CHGNet 0.3.0 (machine-learned potential) gives 14H-SiC (space group P3m1) (+1% biaxial strain in the (10-10) plane) an atomic volume of 10.6 A^3/atom. In the lab, unstrained SiC (P3m1) shows a volume of 10.35 Å³/atom (diffraction).

GFN1-xTB (tight binding) gives NiAs-type AlAs (space group P63/mmc) (remark: doubtful: it relaxed to a cell whose proportions differ from the given one's by over 8%) an atomic volume of 16.7 A^3/atom. In the lab, AlAs (F-43m) shows a volume of 22.67 Å³/atom (diffraction).

rigid-ion Morse (force field) gives ordered Ge0.25Si0.75O2 (space group P3, No. 143) an atomic volume of 17.6 A^3/atom.

PET-OMAD-S (machine-learned potential) predicts that NbWTa2Ge8 (space group Pmmm) has an atomic volume of 15.7 A^3/atom.